Computed values

Compound, Space group, Case, Functional, Remark, E_form [eV atom⁻¹], lab value
Co₆N₂TiV, Fm-3m, -, DFT (PBEsol), -, -0.17, -
MoNbSe₄, Cm, "sheet, 1 layer", r²SCAN+rVV10, doubtful: it includes the strain energy of another functional's geometry, -0.76, -
Zn3AlGaO6, Pm, -, SevenNet-l3i5 (machine-learned potential), -, -1.84, -
ordered Sn₀.₀₆₂₅Ge₀.₀₆₂₅Si₀.₈₇₅, R3, -, SevenNet-0 (machine-learned potential), -, 0.21, -
O₂Ti-II, Pbcn, -, revPBE, doubtful: it includes the strain energy of another functional's geometry, -2.85, O2Ti (tetragonal (γ)): formation enthalpy = -944 kJ/mol (298 K)
chalcopyrite CdP₂Sn, I-42d, -, DFT (r2SCAN), -, -0.18, formation enthalpy = -89.8 kJ/mol
CdCl₆Pb₂, P-31m, -, DFT (LDA), -, -1.42, -
LiSc, P4/mmm, -, AM05, -, 0.27, -
V6BiSb3, R3m, -, PET-MAD-S 1.6 (machine-learned potential), -, -0.12, -
CuGaS₂, P3m1, -, DFT (PBE), -, -0.49, -
Hf₂NiRu, Fm-3m, -, SevenNet-l3i5 (machine-learned potential), -, -0.60, -
C₂Cs₂Pd, P-3m1, -, DFT (PBE), -, -0.02, -
GeSb₂SnTe₅, Cm, -, DFT (LDA), doubtful: it includes the strain energy of another functional's geometry, -0.08, -
xenotime O₄PY, I4₁/amd, -, DFT (PBEsol), -, -3.12, -
AlInOS₂, C2, -, DFT (PBEsol), -, -1.20, -
AgAu₂Pd, P2/m, -, revPBE, doubtful: it includes the strain energy of another functional's geometry, 0.00, -
cubic SZn, -, -, DFT (PBEsol), -, -0.82, "formation enthalpy = -205.2 kJ/mol (cubic, 298 K)"
O₃Sc₂, R-3, -, DFT (PBEsol), -, -3.55, "O3Sc2 (Ia-3): formation enthalpy = -1908 kJ/mol (298 K, Kubaschewski thermochemical tables)"
PdAl, P213, -, SevenNet-l3i5 (machine-learned potential), -, -0.92, PdAl (phase not stated): formation enthalpy = -180 kJ/mol
GeLu₂O₇Si, Cm, -, MACE-MPA-0 (machine-learned potential), -, -3.13, -
Li₂NbO₆Ta, C2, -, DFT (r2SCAN), -, -2.85, -
Al₉Ba₄Sr, R3m, -, PBE+D3, doubtful: it includes the strain energy of another functional's geometry, -0.27, -
AsBaCu₂P, I4mm, -, WC, doubtful: it includes the strain energy of another functional's geometry, -0.55, -
AgPd₂Ti, Pmmn, -, DFT (PBE), -, -0.41, -